Calculated properties

ThNBr (P4/nmm) | LAK | calculated E_gap 3.23 eV
InGa2BP4 (No. 160), under biaxial strain of -0.5% in the (0001) plane | GW (G₀W₀@HSE06) | calculated E_gap 1.11 eV
ScAlN2 (No. 47) | DFT-LDA | calculated E_gap 0.55 eV
Ba2ScSbO6 (Fm-3m), +2.25% biaxial strain in the (001) plane | HSE | calculated E_gap 4.97 eV [expt.: unstrained Ba2ScSbO6 (Fm-3m): band gap 4.2 eV (powder, diffuse reflectance)]
w-indium nitride, -1.6% axial strain in the [11-20] direction | HSE | calculated E_gap 0.69 eV [expt.: unstrained InN (P63mc): band gap 0.7 eV (approximate)]
ZrAuCu (No. 107) | MS-B86bl | calculated E_gap 0.00 eV
BaSrCdTeO6 (Cm) | mBEEF | calculated E_gap 2.07 eV
YZnNS (No. 166) | DD-RSH-CAM | calculated E_gap 2.12 eV
SiGeN2O (No. 1), under biaxial strain of +0.75% in the (001) plane | HSE | calculated E_gap 5.09 eV
Pd3Se2 (No. 155), pressurized to 10 GPa | HSE | calculated E_gap 0.00 eV
In2Ga2As3Sb (No. 156) | SG4 | calculated E_gap 0.00 eV
Ta2W3Ru4 (P-3m1) | r²SCAN | calculated E_gap 0.00 eV
Lu3MoO6 (No. 148), using the Y3MoO6 cell parameters | HSE | calculated E_gap 2.82 eV
TaV4Mo3 (No. 123) | GGA-PBEsol | calculated E_gap 0.00 eV
LaZrTaO6 (No. 102) | HSE | calculated E_gap 4.71 eV
NbHfAl (No. 74) | OFR2 | calculated E_gap 0.00 eV
Y4Cu4O4SSe3 (No. 99) | HSE | calculated E_gap 2.67 eV
MoSi2-type Zr2Pd (No. 139), +3% shear, axes [110] and [001] | r²SCAN+SOC | calculated E_gap 0.00 eV
LiCa2AgBr6 (No. 146), +4.5% axial strain in the [1-100] direction | sX-LDA | calculated E_gap 4.32 eV
Ra2AsI (No. 166) | GGA-PBEsol | calculated E_gap 1.14 eV
Rb2CdO2 (Ibam), on the lattice of Rb2ZnO2 | HSE | calculated E_gap 3.14 eV
K2BaMoWO8 (No. 160) | optB86b-vdW | calculated E_gap 4.78 eV
Ni2Co3Pd (No. 187), (11-20) biaxial strain, ε∥ = -1.5%, ε⊥ = 0 | HSE | calculated E_gap 0.00 eV
V4NiPd (No. 65), under biaxial strain of -3% in the (001) plane | HSE | calculated E_gap 0.00 eV